formula, space group, system, experiment, theory, remark, EA [eV]
(010)-oriented ordered CdSe0.25Te0.75 surface, Cm, 9.2 Å thick film, -, r2SCAN+D3(BJ), -, 3.90
Te2GeO6, P21/c, "(010) surface, 10.3 Å film", -, PBEsol, -, 4.27
In2GaSb3, P3m1, "(11-20) surface, 4.5 Å film", -, PBEsol, -, 3.81
(11-20)-oriented KHgAs surface, P63/mmc, 4.5 Å thick film, -, PBEsol, -, 1.68
(110)-oriented TiSnSe4 surface, Imma, 7.8 Å thick film, -, r2SCAN, -, 5.50
Janus PtSSe, -, "ultrathin sheet, number of layers: 2", -, PBE+D3(BJ), doubtful, 5.36
ScSb3Te6, -, sheet, -, HSEsol, -, 4.40
Sb2Te3, R-3m, "sheet, 2 layers", -, PBE+D3(BJ), -, 4.26
InGaSe2, P63mc, "sheet, 2 layers", -, PBE+D3(BJ), doubtful, 4.34
(11-20)-oriented Ga2Al2P3As surface, R3m, 7.9 Å thick film, -, LDA, -, 4.36
(001)-oriented BiAsO4 surface, I41/a, 8.9 Å thick film, -, PBE, -, 4.74
Ge3Sn, P3m1, "(11-20) surface, 6.2 Å film, hydrogen-capped", -, r2SCAN, -, 3.08
(010)-oriented orthorhombic ZnGeN2 surface, Pna21, 9.6 Å thick film, -, PBE, -, 4.30
(11-20)-oriented ordered Mg2Si0.5Ge0.5 surface, R-3m, 9.0 Å thick film, -, HSE06@PBE, -, 3.13
2H-WS2, -, "ultrathin sheet, thickness 1 layer", "WS2 (R3m): electron affinity = 3.62 eV (film, 1 layer, inverse photoemission with UPS)", LAK, -, 3.84
Ga2PAs, R3m, "(11-20) surface, 9.7 Å film", -, r2SCAN, -, 4.28
(11-20)-oriented ordered InP0.5Sb0.5 surface, R3m, 8.9 Å thick film, -, PBE, -, 4.00
(010)-oriented ordered Sc0.6In0.4N surface, Immm, 6.9 Å thick film, -, RPBE, -, 2.90
(100)-oriented ordered AgI0.5Br0.5 surface, P4/nmm, 6.4 Å thick film, -, HSE06@PBE, -, 4.65
(100)-oriented RuSeTe surface, Pmn21, 7.9 Å thick film, -, RPBE, -, 4.48
Pb4Se3Te, C2/m, "(100) surface, 14.3 Å film", -, PBEsol, "doubtful: the cells may differ in a second way, such as a distortion that only some of them made, so their differences needn't come from the stated change", 4.37
GeSiO4, Pc, "(010) surface, 5.1 Å film", -, PBEsol, -, 4.05
(110)-oriented half-Heusler LuPtBi surface, -, 9.2 Å thick film, -, PBE, -, 3.57
NaNbO3, R3c, "(11-20) surface, 11.0 Å film", -, PBE, -, 4.04
(11-20)-oriented Pb4S2SeTe surface, R3m, 8.8 Å thick film, -, PBE, -, 3.46
Bi2SSe2, R-3m, "sheet, 1 layer", -, PBE+D3(BJ), -, 4.97
(100)-oriented CaMnO3 surface, Pnma, 10.7 Å thick film, -, PBE, not the ground state, 5.13
PbSnO2, P4mm, "ultrathin sheet, number of layers: 3", -, LDA, doubtful, 2.42
(11-20)-oriented MgHg2S3 surface, P3m1, 4.1 Å thick film, -, r2SCAN, -, 3.97
(100)-oriented BaHCl surface, P4/nmm, 6.5 Å thick film, -, PBEsol, -, 1.28
SnZnS2, -, ultrathin sheet, -, PBE, doubtful, 4.31
(010)-oriented YIn2N3 surface, Immm, 9.6 Å thick film, -, PBE0@PBE, -, 3.02